Simulation summary

Q: What does HSE06 give for monoclinic LaPuN₂I (P2₁/m, #11)?
A: The computed least direct gap is 1.97 eV.

Q: What does HSE06 give for monoclinic C₁₄H₁₉NO₃ (P2₁, #4)?
A: The computed least direct gap is 5.62 eV and the computed band gap with spin-orbit coupling is 5.60 eV.

Q: What does HSE06 give for trigonal CaNdInBr₆ (P-31c, #163) (remark: 4f levels left out)?
A: The computed least direct gap is 3.81 eV.

Task: estimate the HSE06 result for monoclinic TeO₃ (C2/m, #12).
Answer: computed least direct gap 4.13 eV, computed band gap with spin-orbit coupling 3.94 eV and computed least direct gap with spin-orbit coupling 4.14 eV
As measured, TeO3 (VF3-type rhombohedral (phase I, beta-TeO3), R-3c) has a band gap of 3.25 eV (powder).

Task: estimate the HSE06 result for C4H8N3O3P (P21).
Answer: computed least direct gap 3.49 eV and computed band gap with spin-orbit coupling 3.49 eV

Q: What does HSE06 give for monoclinic C₁₂H₁₁ClN₂O (P2₁, #4)?
A: The computed least direct gap is 4.21 eV and the computed band gap with spin-orbit coupling is 4.21 eV.

Q: What does HSE06 give for monoclinic Tl₃NpTi₂Te₆ (C2/m, #12)?
A: The computed least direct gap is 0.66 eV.

Q: What does r²SCAN+rVV10 give for triclinic LiPtH₂F₈ (P-1, #2)?
A: The computed least direct gap is 0.41 eV and the computed band gap with spin-orbit coupling is 0.32 eV.

Q: What does HSE06 give for BaCuPd2F8 (P-1)?
A: The computed least direct gap is 3.24 eV.

Task: estimate the HSE06 result for V3O5F (Amm2).
Answer: computed least direct gap 1.75 eV

Q: What does r2SCAN give for KFeTiS3 (Cmcm)?
A: The computed least direct gap is 0.18 eV.

Q: What does HSE06 give for rhombohedral Li₈NpS₆ (R-3, #148)?
A: The computed least direct gap is 3.03 eV.

Q: What does HSE06 give for trigonal Eu₂H₃I (P-3m1, #164)?
A: The computed least direct gap is 1.76 eV.

Task: estimate the HSE06 result for monoclinic C₁₆H₂₁NO₂ (P2₁, #4).
Answer: computed least direct gap 4.97 eV and computed band gap with spin-orbit coupling 4.88 eV

Q: What does HSE06 give for monoclinic C₁₅H₁₄O₆ (P2₁, #4)?
A: The computed least direct gap is 4.87 eV and the computed band gap with spin-orbit coupling is 4.82 eV.

Task: estimate the HSE06 result for triclinic C₈H₁₁N₄NaO₈ (P-1, #2).
Answer: computed least direct gap 3.98 eV and computed band gap with spin-orbit coupling 3.89 eV

Task: estimate the HSE06 result for calcium sulfate hemihydrate (Ca₂(SO₄)₂·H₂O) (C2, #5).
Answer: computed least direct gap 7.86 eV and computed band gap with spin-orbit coupling 7.86 eV

Q: What does HSE06 give for monoclinic C₈H₁₂CdN₆O₄S₂ (P2₁/c, #14)?
A: The computed least direct gap is 4.02 eV and the computed band gap with spin-orbit coupling is 4.02 eV.

Task: estimate the HSE06 result for triclinic C₁₁H₁₆N₂O₆Zn (P1, #1).
Answer: computed least direct gap 5.34 eV and computed band gap with spin-orbit coupling 5.31 eV

Task: estimate the HSE06 result for triclinic ZnCl₂·3H₂O (P-1, #2).
Answer: computed least direct gap 5.94 eV and computed band gap with spin-orbit coupling 5.93 eV

Task: estimate the HSE06 result for half-Heusler LiGaSi.
Answer: computed least direct gap 2.14 eV and computed band gap with spin-orbit coupling 0.52 eV

Task: estimate the r2SCAN result for AuAsP2O8 (C2/m).
Answer: computed least direct gap 2.17 eV and computed band gap with spin-orbit coupling 1.76 eV

Task: estimate the HSE06 result for monoclinic Ba₃BiRuIrO₉ (Cc, #9).
Answer: computed least direct gap 1.51 eV

Q: What does HSE06 give for orthorhombic AuAlTe₂ (Ibam, #72)?
A: The computed least direct gap is 1.41 eV, the computed band gap with spin-orbit coupling is 1.34 eV and the computed least direct gap with spin-orbit coupling is 1.34 eV.

Task: estimate the HSE06 result for tetragonal Na₂BaSiS₄ (I-42m, #121).
Answer: computed least direct gap 3.98 eV and computed band gap with spin-orbit coupling 3.98 eV

Task: estimate the HSE06 result for monoclinic CuTi₂O₂(PO₄)₂ (P2₁/c, #14).
Answer: computed least direct gap 3.96 eV

Task: estimate the HSE06 result for Ag3CuF8 (C222).
Answer: computed least direct gap 1.17 eV

Task: estimate the HSE06 result for tetragonal Ba₂SrBN₃ (P4/mmm, #123).
Answer: computed least direct gap 1.87 eV and computed band gap with spin-orbit coupling 1.80 eV

Task: estimate the HSE06 result for triclinic La₄MgMo₂O₁₂ (P-1, #2).
Answer: computed least direct gap 1.97 eV

Task: estimate the r²SCAN+U result for orthorhombic NaMn₂MoF₈ (Cmmm, #65).
Answer: computed least direct gap 3.99 eV

Q: What does HSE06 give for monoclinic Ag₃ZnF₈ (Cm, #8)?
A: The computed least direct gap is 2.25 eV.

Q: What does HSE06 give for rhombohedral Nb₂Ru₃Sn₂ (R3m, #160)?
A: The computed least direct gap is 1.44 eV, the computed band gap with spin-orbit coupling is 0.70 eV and the computed least direct gap with spin-orbit coupling is 1.38 eV.